Calculated properties

When hexagonal KAuBr$_2$ (P6$_3$/mmc, hexagonal) is calculated with PET-MAD-S 1.6 (machine-learned potential) (remark: without LO-TO splitting), the highest phonon wavenumber at q = 0 (without LO–TO splitting) is 250 cm-1.

When rhombohedral AsP$_3$ (R3, rhombohedral) is calculated with PET-OMAD-S (machine-learned potential), the mean atomic volume is 18.9 Å³ per atom.

We ran DFT-PBEsol on hexagonal YZn$_3$N$_3$ (P6$_3$/mmc, hexagonal) and found that its ΔH$_f$ is -0.55 eV/atom.

When orthorhombic Ag$_4$Al$_3$ (Immm, orthorhombic) (under biaxial strain of -2% in the (001) plane) is calculated with DFT-HSE06, the mean atomic volume is 16.3 Å³ per atom.

When rhombohedral ordered Mg$_{0.5}$Cd$_{0.5}$O (R-3m, rhombohedral) (under biaxial strain of +2.4% in the (0001) plane) is calculated with DFT-r2SCAN, the min. optical phonon freq. at Γ (imag. as negative) is 158.9 cm-1, the lattice thermal conductivity (κ$_{xx}$ + κ$_{yy}$ + κ$_{zz}$)/3 at 300 K is 6.550 W/m-K, the phonon thermal conductivity κ$_{ph}$ in the plane normal to c at 300 K is 6.506 W/m-K, the κ$_{ph}$ ∥ c at 300 K is 6.637 W/m-K and the mean κ$_{lat}$ of the monoisotopic crystal at T = 300 K is 6.671 W/m-K.

When TiRu2PtAl2 (Cmmm) is calculated with DFT-HSE06, the mean atomic volume is 13.8 Å³ per atom.

When monoclinic Pd$_3$PtGe (Pm, monoclinic) is calculated with DFT-r2SCAN, the DOS within ~0.4 eV of E$_F$ is 0.496 states/eV per atom, the highest zone-center phonon frequency of the computed cell is 258.2 cm-1 and the E$_{mix}$ (ref. Pd$_4$Ge and Pt$_4$Ge, both Cmmm) is -10.63 meV atom⁻¹.

When Hf2MoAl3 (R-3m) is calculated with rMS-RPBEl, the mean atomic volume is 17.6 Å³ per atom.

When L12 Pt$_3$Sn (Pm-3m, cubic) (under biaxial strain of +2% in the (001) plane) is calculated with DFT-HSE06 (remark: without LO-TO splitting), the highest phonon wavenumber at q = 0 (without LO–TO splitting) is 174 cm-1.

When cubic Ca$_3$AlO (Pm-3m, cubic) is calculated with PET-OMAD-S (machine-learned potential), the mean atomic volume is 21.8 Å³ per atom.

We ran PBEsol+SOC on orthorhombic ZrIrRhNi (Pmmm, orthorhombic) and found that its DOS within ~0.2 eV of E$_F$ is 0.951 states/eV per atom.

When orthorhombic tridymite (SiO2) (C2221) (-3% uniaxial strain along [001], other dimensions held) is calculated with PBEsol0, the calculated min. direct gap is 8.219 eV. Experimentally, unstrained SiO2 (P42/mnm) has an optical gap of 8.75 eV (single crystal, 290 K, optical absorption threshold).

We ran PET-OMat-S (machine-learned potential) on monoclinic ZrMo$_2$O$_8$ (C2/c, monoclinic) (under uniaxial strain of -1.6% in the [010] direction) and found that its mean atomic volume is 13.4 Å³ per atom. Experimentally, unstrained ZrMo2O8 (C2/c) has a volume of 13.00 Å³/atom (diffraction).

When trigonal CsKZrF$_6$ (P312, trigonal) (under biaxial strain of -4.5% in the (10-10) plane) is calculated with DFT-HSE06, the calculated electronic band gap is 8.91 eV.

When tetragonal ScTaAu$_8$ (P4/m, tetragonal) is calculated with WC, the mean atomic volume is 17.1 Å³ per atom.

We ran DFT-HSE06 on delafossite YCuO$_2$ (R-3m, rhombohedral) and found that its ΔH$_f$ is -2.59 eV/atom.

When CaLa2O4 (Fd-3m) is calculated with DFT-HSE06 (remark: doubtful: it includes the strain energy of another functional's geometry), the ΔH$_f$ is -3.24 eV/atom.

We ran DFT-PBEsol on half-Heusler TiRhSb (F-43m, cubic) and found that its bulk modulus K is 158 GPa.

We ran DFT-r2SCAN on Nb3W3AlSn (R3) (remark: doubtful) and found that its ρ$_{ab}$ (phonon-limited, 300 K) is 127.2 μΩ cm, its phonon resistivity ρ$_{ph}$ parallel to c at T = 300 K is 122.8 μΩ cm, its λ$_{ep}$ is 0.532 and its electron MFP at 300 K is 3.211 nm.

When tetragonal CaSn$_2$Sb (P4/mmm, tetragonal) (under biaxial strain of -3% in the (001) plane) is calculated with DFT (LDA), the DOS within ~0.2 eV of E$_F$ is 0.482 states/eV per atom and the direction-averaged in-plane stress σ$_{ip}$ (positive for tension) is -2.267 GPa.

We ran DFT-HSE06 on Zr2TiPd2In3 (Amm2) (remark: doubtful: the cell isn't fully relaxed) and found that its net spin moment is 0.24 μB per atom.

We ran r2SCAN+D3(BJ) on Li5AuO2Te (P4/mmm) and found that its calculated min. direct gap is 1.538 eV.

We ran DFT-PBEsol on rhombohedral Ga$_7$P$_4$As$_3$ (R3m, rhombohedral) (at the lattice parameters of Al$_7$P$_4$As$_3$) and found that its calculated electronic band gap is 0.95 eV.

When Cr3Si-type Mo$_3$Sn (under biaxial strain of -3% in the (001) plane) is calculated with DFT-PBEsol, the min. optical phonon freq. at Γ (imag. as negative) is 102.8 cm-1.

We ran TPSS on orthorhombic Hf$_3$TiIn (Imm2, orthorhombic) (under uniaxial strain of +2% in the [100] direction) and found that its DOS within ~0.2 eV of E$_F$ is 1.070 states/eV per atom.

We ran LAK on TaGe2 (Fddd) (remark: doubtful: it includes the strain energy of another functional's geometry) and found that its ΔH$_f$ is -0.04 eV/atom.

When rhombohedral InGa$_3$BSb$_5$ (R3m, rhombohedral) is calculated with DFT (LDA) (remark: doubtful: it includes the strain energy of another functional's geometry), the ΔH$_f$ is 0.12 eV/atom.

We ran DFT (LDA) on RbCs4AuP2 (R-3m) and found that its mean atomic volume is 33.5 Å³ per atom.

We ran DFT-r2SCAN on WV3C4 (Amm2) (on the lattice of WSi3C4) (remark: without LO-TO splitting) and found that its highest phonon wavenumber at q = 0 (without LO–TO splitting) is 752 cm-1.

When orthorhombic MgCrO$_4$ (Cmcm, orthorhombic) is calculated with DFT-HSE06, the calculated electronic band gap is 3.61 eV.

When trigonal Ga$_4$N$_3$As (P3m1, trigonal) (under biaxial strain of +1.5% in the (10-10) plane) is calculated with AM05, the DOS within ~0.2 eV of E$_F$ is 0.114 states/eV per atom.

We ran DFT (LDA) on Ti2SSeTe2 (P3m1) and found that its mean atomic volume is 22.4 Å³ per atom.